First-principles data

LaCuTeSe (#59) by DFT-HSE06 -> calculated band gap 0.00 eV
Au3TeI (P21/m) by r2SCAN+rVV10 -> density 9.30 g/cm³, energy above competing phases 112 meV/atom, cohesive energy 3.04 eV/atom
SbAsF<sub>6</sub> (#6) by DFT-r2SCAN -> static permittivity 6.1
potassium oxide K<sub>2</sub>O<sub>2</sub> (#12) by r2SCAN+rVV10 -> density 2.48 g/cm³, energy above competing phases -71 meV/atom, cohesive energy 3.11 eV/atom [measured: K2O2 (Cmce): density = 2.4 g/cm³]
Ba<sub>2</sub>Mg(BO<sub>3</sub>)<sub>2</sub> (#166) by DFT-HSE06 -> volume 12.5 Å³ per atom [measured: volume = 12.38 Å³/atom (diffraction)]
bismuth chloride BiCl<sub>3</sub> (#62) by r2SCAN+D4 -> density-of-states mass of the electrons 2.07 mₑ, electrons' least distance to the next band, among the states near their edge 0.00 eV, electron mass in the lightest direction 0.56 mₑ, electron mass in the heaviest direction 1.44 mₑ, electrons' distance to the next band at their edge 0.13 eV, density-of-states mass of the holes 5.31 mₑ
WN<sub>2</sub>H (#160) by DFT-r2SCAN -> net moment 0.00 μB per atom
thorium arsenide Th<sub>3</sub>As<sub>4</sub> (#220), temperature: 600, bands: hse06, carriers: electrons, doping: 19 by strained cells' levels (r2SCAN, without spin-orbit coupling) -> electrons' deformation potential 3.5 eV